Neutral H at an interstitial site in C1 Cl1 Ga1 [P3̄m1] (24-atom cell, from the pure elements) was studied in DFT-LDA (remark: doubtful: it includes the strain energy of another functional's geometry), where its energy of formation equals 0.2 eV.
Cl substituting for O (site 3 of 4) in YBCO (YBa2Cu3O7) (7.14% Cl) was studied in DFT (PBEsol) (remark: doubtful), where its near-Fermi-level density of states (DOS, window half-width ≈ 0.4 eV) equals 0.292 states/eV per atom.
A neutral missing W atom (site 4 of 5) in C7 Mo2 W5 [Cm] (42-atom cell) was studied in DFT (PBE), where its near-Fermi-level density of states (DOS, window half-width ≈ 0.4 eV) equals 0.232 states/eV per atom.
Al2 Ni1 Pt1 [Pmn2₁] was studied in DFT (PBEsol), where its ΔHf equals -0.8 eV/atom.
Within DFT-LDA, Ag7 Au5 In2 Sn2 [I4̄2m] (remark: doubtful: it includes the strain energy of another functional's geometry) is found to have an enthalpy of mixing ΔH_mix from the P4/mmm end members Ag₆InSn and Au₆InSn of -34.87 meV per atom.
Within DFT (PBEsol), a neutral missing Hg atom (next to 3 S and 1 Se) in Hg1 S1 Se1 Zn1 [P3m1] (32-atom cell, from the pure elements) (remark: doubtful) is found to have an energy of formation of 1.7 eV.
Within RPBE, the (001) surface of karrooite (MgTi2O5) [Cmcm] (5.1 Å film) is found to have a VBM depth below vacuum of 5.9 eV.
Neutral antisite Mn on the Bi sublattice (6-fold site) in Bi2 Mn1 Se4 [P1̄] (28-atom cell) was studied in r2SCAN meta-GGA (remark: not the ground state), where its calculated widest band gap in the vicinity of the Fermi level equals 0.798 eV and its calculated HOMO-LUMO gap equals 0.000 eV.
Within r2SCAN meta-GGA, Sc2Au2SnGe [P-4m2] is found to have a calculated widest band gap in the vicinity of the Fermi level of 0.288 eV and a calculated HOMO-LUMO gap of 0.288 eV.
the rock-salt LaSb (001) surface (12.9 Å film) was studied in DFT (PBEsol), where its average nearest-neighbour interatomic distance equals 3.187 Å, its slab thickness between the outermost nuclei equals 9.749 Å and its shortest interatomic distance equals 3.149 Å.
Within PET-OMAD-S+D3(BJ) (machine-learned potential), Sb2 Se3 [Pnma] is found to have a V/N of 25 Å³/atom. Measurements on it find a volume of 27.09 Å³/atom (diffraction).
Within DFT (PBE), B3 CaS is found to have a length of lattice vector a of 6.308 Å.
Within DFT (PBE), the C40 TaSi₂ (0001) surface [P6₂22] (8.8 Å film) is found to have a work function of 4.2 eV. When TaSi2 (P6222) is measured, the work function is 4.71 eV (298 K).
Within DFT (PBE), Ga1 H2 O4 Y1 [Pm] is found to have a ΔHf of -2.0 eV/atom.
Ge substituting for As in Na3AsS4 [I-43m] (1 in 4) was studied in DFT (PBE), where its energy of substitution equals 0.0 eV.
the 2H-CuGaO₂ (112̄0) surface (4.5 Å film) was studied in DFT (PBEsol), where its calculated direct gap Eg,dir equals 0.687 eV. Experimentally, bulk CuGaO2 (Pna21) has a band gap of 1.47 eV (powder, diffuse reflectance absorption edge).
Within DFT-LDA, Bi substituting for Ge (next to 2 C) in C1 Ge3 Si2 [Imm2] (16.7% Bi) is found to have a near-Fermi-level density of states (DOS, window half-width ≈ 0.4 eV) of 0.165 states/eV per atom.
A neutral missing As atom (next to 4 Al) in Al2 As2 Ga1 P1 [P3m1] (under +1.5% of biaxial strain in the (0001) plane (on the ordered crystal's own axes), 24-atom cell) was studied in HSE06 hybrid DFT, where its calculated HOMO-LUMO gap equals 0.000 eV.
the Hf1 Si4 Ti1 (010) surface [Amm2] (7.2 Å film) was studied in DFT (PBE) (remark: doubtful: it includes the strain energy of another functional's geometry), where its surface energy per unit area equals 2.0 J/m².
La4 O4 Se1 Te1 [P2/m] was studied in LAK, where its calculated energy gap equals 2.1 eV.
Hf2Sn2S3Se5 [Pm] was studied in r²SCAN+D3(BJ), where its length of lattice vector a equals 6.527 Å, its lattice parameter b equals 3.724 Å, its unit-cell edge length c equals 12.26 Å, its density ρ equals 6.049 g/cc, its average nearest-neighbour interatomic distance equals 2.593 Å and its conventional unit cell angle β equals 91.09 °.
Within HSE06@PBE, a neutral S interstitial in InGa3Se3S [P3m1] (32-atom cell) (remark: doubtful) is found to have a calculated widest band gap in the vicinity of the Fermi level of 1.368 eV.
the C1 Hf1 N1 Zr1 (110) surface [P4/mmm] (9.2 Å film) was studied in PET-MAD-S 1.6 (machine-learned potential), where its surface energy per unit area equals 1.6 J/m².
The (11-20) surface of MgCdSTe [R3m] (4.3 Å film) was studied in SevenNet-0 (machine-learned potential), where its surface energy per unit area equals 0.2 J/m².